First-principles data

Within DFT (PBEsol), a (1 1 0)-oriented surface of Ir₂HfMg (space group P4/mmm, No. 123) (11.4 Å thick) is found to have an E_surf of 2.19 J m-2. Within DFT (PBEsol), a neutral Ir vacancy defect in IrV₂C (space group P6₃/mmc, No. 194) (32-atom cell, chemical potentials of the pure elements) is found to have a formation enthalpy of 3.53 eV. Within r2SCAN+rVV10, a (112̄0)-oriented surface of In₃AuCo (space group P3m1, No. 156) (6.7 Å thick) is found to have an E_surf of 1.10 J m-2. Within DFT (PBEsol), a (0 0 1)-oriented surface of AlLa₃Mg (space group Cmcm, No. 63) (8.2 Å thick) is found to have an E_surf of 0.86 J m-2. A Hf atom occupying a Zr lattice site in C15 Co₂Zr (space group Fd3̄m, No. 227) (1 out of 8) was studied in optB88-vdW (remark: doubtful: it includes the strain energy of another functional's geometry), where its ΔE_sub equals -0.08 eV. Within DFT (LDA), In substituting for Po in Rb2PoBr6 (space group Fm-3m) (1 in 4) is found to have a theoretical maximum bandgap in the neighbourhood of the Fermi energy of 2.272 eV and a theoretical electronic gap between occupied and empty levels of 0.000 eV. An As atom occupying an O lattice site (6-fold site) in Ir₂Ba₄O₉ (space group P3̄m1, No. 164) (1 out of 18) was studied in DFT (PBEsol), where its ΔE_sub equals 3.34 eV. Within DFT (r2SCAN), a (0 0 1)-oriented surface of AgCo₄Se₈ (space group F4̄3m, No. 216) (10.0 Å thick) is found to have a workfunction of 5.48 eV. Within HSE12s, a (0 0 1)-oriented surface of orthorhombic SnSrO₃ (space group Pnma, No. 62) (8.6 Å thick) is found to have a conduction band minimum below the vacuum level of 4.07 eV. Within DFT (LDA), a neutral Zr-on-Hf antisite (site 2 of 4) in a sheet of Hf4ZrSe8Te2 (30-atom cell) (remark: doubtful: the cell may not be fully relaxed) is found to have a conduction band minimum below the vacuum level of 5.25 eV. Within SOGGA, Al₂CoY (space group Cmcm, No. 63) is found to have a theoretical band-gap energy of 0.00 eV. Within hybrid DFT (HSE06), a (110) film of Cs2Rh2NiS4 (about 8 Å thick (on the ordered crystal's own axes), with O for the outermost S) (remark: doubtful) is found to have a workfunction of 2.72 eV. An Ir atom occupying a Co lattice site (site 1 of 7) in Co₇Rh₅ (space group P3m1, No. 156) (14.3% Ir-doped) was studied in SCAN, where its mean density of states in a window of roughly ±0.4 eV centred on EF equals 0.992 states/eV per atom, its spin polarisation of the electronic states near the Fermi level equals -23.91 %, its total magnetic moment per cell equals 13.91 μB and its largest single-site spin moment (m_max) equals 2.146 μB. A sheet of Mg2MnCl6 was studied in HISS, where its ionisation energy equals 8.58 eV. A Lu atom occupying a Mg lattice site in antifluorite Mg₂Ge (space group Fm3̄m, No. 225) (1 out of 32) was studied in DFT (PBEsol), where its theoretical maximum bandgap in the neighbourhood of the Fermi energy equals 0.263 eV and its theoretical electronic gap between occupied and empty levels equals 0.000 eV. In experiments on undoped Mg2Ge (Fm-3m), the band gap is 0.54 eV (polycrystal). Within DFT (PBEsol), a (0 1 0)-oriented surface of GaAuSe₂ (space group Pna2₁, No. 33) (8.5 Å thick) is found to have an E_surf of 0.19 J m-2. A neutral Ta-on-W antisite (14-fold site) in Mo₂W₃Ta₂ (space group C2/m, No. 12) (28-atom cell, chemical potentials of the pure elements) was studied in SevenNet-l3i5 (machine-learned potential), where its formation enthalpy equals -0.29 eV. Within DFT (PBEsol), a neutral Sr vacancy defect (10-fold site) in Sr₂OPo (space group P4/nmm, No. 129) (32-atom cell, chemical potentials of the pure elements) is found to have a formation enthalpy of 5.42 eV. Within hybrid DFT (HSE06), CsCaI3 (space group R-3c) (remark: doubtful) is found to have a directionally averaged hole effective mass (harmonic mean) of 1.509 m₀. The (100) surface of triclinic IrTe2 (space group P-1) (9.1 Å film) was studied in optB88-vdW (remark: doubtful: it includes the strain energy of another functional's geometry), where its E_surf equals 0.95 J m-2. Nd2Fe2O3Se2 (space group I4/mmm) was studied in DFT (PBEsol) (remark: doubtful), where its mean density of states in a window of roughly ±0.2 eV centred on EF equals 1.896 states/eV per atom and its spin polarisation of the electronic states near the Fermi level equals 65.08 %. A (1 1 0)-oriented surface of monoclinic fergusonite NbLuO₄ (14.0 Å thick) was studied in hybrid DFT (HSE06), where its E_surf equals 1.11 J m-2. CoIr₂W (space group Amm2, No. 38) was studied in DFT (PBEsol), where its mean density of states in a window of roughly ±0.4 eV centred on EF equals 0.675 states/eV per atom, its spin polarisation of the electronic states near the Fermi level equals 2.14 % and its largest single-site spin moment (m_max) equals 0.526 μB. Within DFT (r2SCAN), Ca4Pd3PtIn2 (space group P1) is found to have a heat of formation of -0.83 eV per atom.